zirconium titanate (space group I-4m2) / mBJ / calculated band gap 3.2 eV; vs experimental value: ZrTiO4 (alloy, Pbcn): band gap = 3.65 eV (diffuse reflectance at room temperature)
mercury(II) cyanamide (space group P2_1/c), substitutional copper impurity at the mercury site (Cu_Hg), 1/8 substitution / LDA / net spin moment of the cell 1 μB / largest spin moment on one atom 0.433 μB
YRhBC (space group P4/nmm) / r2SCAN / lattice constant a 3.694 Å / lattice constant c 7.757 Å
scheelite-type LuVO4 (space group I41/a), La substituting for V, 25% La / vdW-DF-cx / net spin moment of the cell 2 μB / largest spin moment on one atom 0.560 μB
Mo2AsS2 (space group P21/m) / SevenNet-l3i5 (machine-learned potential) / formation energy -0.6 eV per atom
HfZr2NbZn8 (space group Cm), neutral zinc vacancy (V_Zn) (site 3 of 4), supercell size: 36 atoms / r2SCAN / density of states within about 0.4 eV of the Fermi level 0.892 states/eV per atom
Sc6Sb5Se (010) (space group C2/m), 6.1-Å-thick slab / PBEsol / work function 4.3 eV
Sc6In2O (space group Fm-3m) / r2SCAN / density of states within about 0.4 eV of the Fermi level 1.026 states/eV per atom